Calculated properties

Al2MnCu(110) slab in P4/mmm, 5.9 Å slab
functional: DFT (r2SCAN)
net magnetization: 0.8 μB per atom

Mn3Fe3SbP2 in P-6
functional: DFT (PBEsol)
net magnetization: 1.4 μB per atom

Fe3Ni2 in R-3m
functional: vdW-DF2
net magnetization: 1.8 μB per atom
observed: Fe0.6Ni0.4 (alloy, Fm-3m): saturation moment per atom = 1.82 μB

MnCuCdAl(110) slab in P4mm, 8.0 Å slab
functional: DFT (PBEsol)
net magnetization: 0.7 μB per atom

Fe2InSb in P2_1
functional: DFT (PBEsol)
remark: doubtful
net magnetization: 0.8 μB per atom

CdCrSe2(11-20) slab in R3m, 6.2 Å slab
functional: DFT (PBEsol)
net magnetization: 1.0 μB per atom

Li2VO3 in Cc
functional: r2SCANh
net magnetization: 0.2 μB per atom

CrTaSe4 in Pmn2_1
functional: DFT (PBE)
net magnetization: 0.5 μB per atom

CaMn2PAs(11-20) slab in P3m1, 3.7 Å slab
functional: DFT (r2SCAN)
net magnetization: 1.4 μB per atom

MnBi in P63/mmc, (10-10) surface, 3.7 Å film
functional: DFT (PBEsol)
net magnetization: 1.8 μB per atom

NbCoNiSi2 in I-4m2
functional: DFT (PBE)
net magnetization: 0.0 μB per atom

Mn2PAsS6 in Cm
functional: PBE+D2
net magnetization: 0.8 μB per atom

VF4 in P2_1/c, isolated sheet, 1 ML
functional: r2SCAN+D3(BJ)
net magnetization: 0.2 μB per atom

NiGa2S4 in P-3m1, sheet, 2 layers
functional: LDA (VWN)+U
remark: not the ground state
net magnetization: 0.3 μB per atom

FeCu3(110) slab in P4/mmm, 7.2 Å slab
functional: DFT (PBE)
net magnetization: 0.7 μB per atom

TiRuO4 in Cmmm, (010) surface, 13.2 Å film
functional: hybrid DFT (HSE06)
net magnetization: 0.3 μB per atom

Li6VCl8 Suzuki phase
functional: DFT-LDA
net magnetization: 0.2 μB per atom

NbV3O8 in C222
functional: DFT-LDA
net magnetization: 0.3 μB per atom

Mn9Ag2IrN3 in P-3m1
functional: DFT-LDA
net magnetization: 1.8 μB per atom

Co3Ir in Pmm2
functional: DFT (PBE)
net magnetization: 1.3 μB per atom

Bi2LaFeO6 in R3
functional: DFT (r2SCAN)
net magnetization: 0.5 μB per atom

CoCuAl2 in P4/mmm
functional: DFT-LDA
net magnetization: 0.0 μB per atom

CoCdAs(100) slab in P4/nmm, 10.0 Å slab
functional: DFT (PBE)
net magnetization: 0.1 μB per atom

CoPdGe(100) slab in P4/nmm, 3.6 Å slab
functional: DFT (PBEsol)
net magnetization: 0.5 μB per atom

D019 WCo3(0001) slab, 6.1 Å slab
functional: DFT (PBEsol)
net magnetization: 0.4 μB per atom

tetrataenite (FeNi)
functional: DFT (PBE)
net magnetization: 1.6 μB per atom
observed: FeNi (alloy, Fm-3m): saturation moment per atom = 1.64 μB (magnetic induction)

MgCuZnO3 in P3m1, (11-20) surface, 9.6 Å film
functional: DFT (r2SCAN)
net magnetization: 0.2 μB per atom

CoCuAl(110) slab in F-43m, 9.7 Å slab
functional: DFT-LDA
remark: doubtful: the run may have ended in a false, metastable or unconverged electronic or spin state
net magnetization: 0.0 μB per atom

NiBr2 in R-3m
functional: PBE+D3(BJ)
net magnetization: 0.7 μB per atom

hcp Co(0001) slab, 11.9 Å slab
functional: DFT (PBEsol)
net magnetization: 1.6 μB per atom

MnZnPCl in R3m, isolated sheet, 1 ML
functional: DFT-LDA
remark: not the ground state; doubtful: the k-mesh, or the interpolation on it, may be too coarse
net magnetization: 1.2 μB per atom

LaMnSi2 in Cmcm
functional: DFT (PBE)
net magnetization: 0.5 μB per atom
observed: saturation moment per atom = 0.45 μB (powder, 4.2 K, magnetisation extrapolated to infinite field)